DFT results

* C7H4BrNO [P21]: r2SCAN+D3(BJ) V/N 11 Å^3/atom; vs experiment: volume = 11.71 Å³/atom (100 K, diffraction)
* MgSn2O3 [Pmn21], +2% (001) biaxial strain: MVS computed E_g^dir 1.782 eV
* Ni2Y2CGe2 [C2/m]: MACE-MPA-0 (machine-learned potential) B_0 110 GPa
* InPt6Co [P4/mmm]: DFT-PBEsol (remark: not the ground state) unit cell dimension a 3.908 angstrom, c lattice constant 7.870 angstrom, ρ 18.57 g/cm^3, average nearest-neighbour interatomic distance 2.715 angstrom, shortest bond length from Pt to its first coordination sphere 2.699 angstrom, d_max from Pt to its first coordination shell 2.849 angstrom
* Fe2TiSi3 [Cmmm]: PET-OMat-S (machine-learned potential) lowest zone-centre optic mode frequency (negative when imaginary) 121.4 1/cm
* CdN6 [P21/c]: rev-vdW-DF2 formation energy 0.4 eV atom⁻¹; vs experiment: CdN6 (Pbca): formation enthalpy = 107.8 kcal/mol (298 K)
* Pb4MnS2Te3 [I4mm]: DFT-PBEsol largest on-site spin moment 4.285 μB
* CuRbCs4Sb2 [R-3m], uniaxially strained by -1% along [1-100]: GLLB-SC (remark: doubtful) directionally averaged hole effective mass (harmonic mean) 1.212 m_0